Computed values

cubic PtAg<sub>3</sub> intermetallic (Pm-3m, no. 221), +2% [001] uniaxial strain by HISS => volume per atom 16.9 A^3/atom
orthorhombic stannous sulfide (Pnma, no. 62), +1% equibiaxial strain in (100) by PET-OMat-S (machine-learned potential) => volume per atom 26.0 A^3/atom; vs measured: unstrained SnS (Pnma): volume = 24.31 Å³/atom (diffraction)
ScSe (P-6m2) by rev-vdW-DF2 => electronic DOS in a window of about ±0.2 eV centered on the Fermi energy 1.414 states/eV per atom, Fermi-surface average of v<sub>F</sub> 2.213 10⁵ m/s, orientationally averaged unscreened plasma frequency 3.646 eV, in-plane Drude plasma frequency 3.801 eV, c-axis Drude plasma frequency 3.315 eV, product of resistivity and electron mean free path, averaged over directions 10.45 10⁻¹⁶ Ω m²
MnP-type PtGe (Pnma) by PET-MAD-S 1.6 (machine-learned potential) => formation enthalpy -0.46 eV per atom; vs measured: formation enthalpy = -90.79 kJ/mol (direct synthesis calorimetry)
orthorhombic potassium lithium oxide KLiO (Cmce, no. 64) by N12 => average high-frequency dielectric constant 2.964, long-wavelength refractive index n<sub>∞</sub> averaged over polarisation directions 1.722
Ge2Nb2O7 (C2/m) by evGW0@r2SCAN => calculated band gap 2.92 eV
chalcopyrite zinc germanium diarsenide, -3% [100] uniaxial strain by SevenNet-0 (machine-learned potential) => lowest optical phonon frequency at Γ (imaginary shown as negative) 63.72 cm-1
orthorhombic Si<sub>2</sub>CSn (Fmm2, no. 42) by WC => volume per atom 18.5 A^3/atom
TaV2SiC4 (P3m1), at 4.5 GPa by PBEsol+DMFT => calculated band gap 0.00 eV
tetragonal tantalum ruthenium antimonide TaRu<sub>2</sub>Sb (P4/mmm, no. 123) by r²SCAN => electronic DOS in a window of about ±0.2 eV centered on the Fermi energy 0.765 states/eV per atom, Fermi-surface average of v<sub>F</sub> 4.010 10⁵ m/s, orientationally averaged unscreened plasma frequency 4.968 eV, in-plane Drude plasma frequency 3.846 eV, c-axis Drude plasma frequency 6.668 eV, product of resistivity and electron mean free path, averaged over directions 9.619 10⁻¹⁶ Ω m²
YAg5As (P4/mmm) by r²SCAN => density ρ 8.136 g/cm³, mean nearest-neighbour (NN) spacing 2.814 Å, a-axis length 4.403 Å, c 7.404 Å, mean first-shell distance at the Ag site 2.929 Å
TaTiW8 (P-1) by rev-vdW-DF2 => electronic DOS in a window of about ±0.2 eV centered on the Fermi energy 0.466 states/eV per atom
orthorhombic barium radium selenide BaRaSe<sub>2</sub> (Pmmm, no. 47), 3:3 superlattice by r²SCAN => density ρ 5.631 g/cm³, mean nearest-neighbour (NN) spacing 3.348 Å, a-axis length 4.767 Å, unit-cell edge length b 6.754 Å, c 14.32 Å, mean separation ⟨d⟩ between radium and its 6 closest neighbors 3.400 Å
monoclinic Na<sub>3</sub>AlAsP (C2/m, no. 12) by r²SCAN (remark: doubtful) => hole conductivity effective mass (directional harmonic mean) 1.561 m_e
wolframite-type scandium orthotantalate (P2/c, no. 13), under uniaxial strain of -3% in the [010] direction, other dimensions fixed by HSE12s+SOC => calculated band gap 6.27 eV
orthorhombic Y<sub>2</sub>SiGe<sub>3</sub> (C222<sub>1</sub>, no. 20) by BEEF-vdW => formation enthalpy -0.48 eV per atom
monoclinic titanium lead silicide Ti<sub>10</sub>PbSi (C2/m, no. 12) by BLYP => electronic DOS in a window of about ±0.4 eV centered on the Fermi energy 1.303 states/eV per atom
tetragonal calcium gold copper germanide CaAuCuGe<sub>2</sub> (I-4m2, no. 119) by LAK => volume per atom 19.7 A^3/atom
In2B3N5 (I-4m2) by GGA-PBEsol => effective mass of electrons 0.18 m_e
hcp cobalt metal, shear strain of +1.5% between the [1-100] and [0001] directions by EAM (force field) (remark: without LO-TO splitting) => highest optical phonon frequency at Γ 321 cm-1
rhombohedral calcium lead telluride CaPbTe<sub>2</sub> (R-3m, no. 166) by HSE06 => calculated lowest direct bandgap 2.039 eV
orthorhombic WMo<sub>2</sub>Al intermetallic (Ama2, no. 40) by WC => electronic DOS in a window of about ±0.2 eV centered on the Fermi energy 0.456 states/eV per atom
orthorhombic Ti<sub>4</sub>PdAg intermetallic (Cmmm, no. 65) by r²SCAN => volume per atom 16.5 A^3/atom
InGaSSe (R3m), -1% biaxial strain in the (0001) plane by r2SCAN+D3(BJ) => perpendicular strain ε<sub>⊥</sub> along the (0001) normal 0.542 %
tetragonal rubidium sodium cadmium phosphide RbNaCd<sub>2</sub>P<sub>2</sub> (P4mm, no. 99), at the lattice parameters of RbNaMg<sub>2</sub>P<sub>2</sub> by r2SCAN+D4 (remark: doubtful) => static dielectric constant 17.5
trigonal chromium niobium tungsten nitride CrNbWN<sub>3</sub> (P3m1, no. 156) by GGA-PBEsol (remark: not the ground state; doubtful) => volume per atom 9.6 A^3/atom
monoclinic Be<sub>2</sub>Sn<sub>2</sub>P<sub>3</sub>Sb (C2, no. 5) by HISS+SOC => calculated lowest direct bandgap 1.351 eV
cubic K<sub>2</sub>YO<sub>6</sub>Cl (Fm-3m, no. 225) by r²SCAN => density ρ 4.120 g/cm³, mean nearest-neighbour (NN) spacing 1.958 Å, a-axis length 7.837 Å, mean distance between the chlorine site and the 6 closest atoms 1.682 Å
tetragonal ruthenium palladium silicide Ru<sub>2</sub>PdSi<sub>2</sub> (P4/mbm, no. 127) by SevenNet-0 (machine-learned potential) => Hill shear modulus 40.97 GPa, polycrystalline Young's modulus (Hill) 115.0 GPa, elastic stiffness coefficient c<sub>11</sub> 233.0 GPa, elastic stiffness coefficient c<sub>12</sub> 178.8 GPa, elastic stiffness coefficient c<sub>13</sub> 173.2 GPa, elastic stiffness coefficient c<sub>33</sub> 289.2 GPa
monoclinic MoNbTaSi6 (P2, No. 3) by PET-MAD-S 1.6 (machine-learned potential) => bulk modulus B 177 GPa
monoclinic indium gallium aluminum antimonide InGaAlSb<sub>3</sub> (Cm, no. 8) by SOGGA => volume per atom 30.4 A^3/atom
hexagonal zirconium molybdenum selenide ZrMoSe<sub>4</sub> (P-6m2, no. 187) by HSE06 (remark: doubtful: it includes the strain energy of another functional's geometry) => formation enthalpy -0.97 eV per atom